Simulation summary

* ottemannite Sn2S3 in Pnma: DFT-PBEsol lattice constant a 8.774 Å, lattice constant b 3.779 Å, lattice constant c 13.80 Å [experiment: a = 8.878, b = 3.751, c = 14.02 Å (diffraction, on the paper's own axes)]
* HgSO4, Au substituting for Hg in a sheet, 1 in 4: DFT-PBE lattice constant a 5.381 Å, lattice constant b 6.384 Å, height between the outermost atoms 3.815 Å, mean distance from the doped site to its 4 nearest neighbours 2.326 Å, change in area per atom 1.945 %